Compound  Symmetry  System  Method  Remark  Theoretical electronic band gap [eV]  experimental value
β-HGaO₂  -  -  GW (G0W0 from PBEsol)  -  5.50  HGaO2 (α, Pnma): optical gap 5.27 eV (direct allowed transition, sol-gel dip-coated film on quartz, UV-VIS absorption)
SiO2  P6222  +1.5% biaxial strain in the (11-20) plane  HSE06  -  7.13  unstrained SiO2 (phase not stated): band gap 9.0 eV (indirect)
W₄MoCAs₄  P3m1  -  SCAN  -  0.00  -
TaWN2  P3m1  -  LDA (VWN)  -  0.00  -
SnSi₅C₆  R3  -0.8% biaxial strain in the (0001) plane  PBEsol  -  2.12  -
Sr₆CN₂S  P4/mmm  -  r²SCAN0  -  1.41  -
CdS  P6₃mc  -  r2SCAN  -  1.56  CdS (wurtzite, zincblende): band gap 2.42 eV (300 K, direct)
LuGaO₃  P3m1  -2.4% biaxial strain in the (0001) plane  GW (G0W0 from PBE)  doubtful: the step to a band edge, which was taken from another method's bands, may not hold here  0.25  -
AgHgIn₆  P-6m2  -1% biaxial strain in the (0001) plane  PBEsol  -  0.00  -
WO3  Pm-3m  -  TASK  -  1.23  WO3 (P21/c): band gap 2.7 eV (n-type)
ScPb₂NbO₆  Amm2  -  PBEsol  -  2.66  ScPb2NbO6 (alloy, Pm-3m): band gap 3.2 eV (optical absorption edge)
W₂MoSi₆  C222  at 8 GPa  WC  -  0.00  -
TiFe₃O₆  R3  +2% biaxial strain in the (0001) plane, other dimensions held  PBE  -  0.00  -
MgGeN₂  P3m1  -0.75% biaxial strain in the (0001) plane  PBE0  -  2.16  MgGeN2 (Pna21): band gap 4.28 eV (film, optical transmittance)
MgLu₂O₄  I4/mmm  on the lattice of MgLa2O4  PBE  -  2.36  -
Cs2GeF6  Fm-3m  on the lattice of Cs2SiF6  r2SCAN  -  7.45  -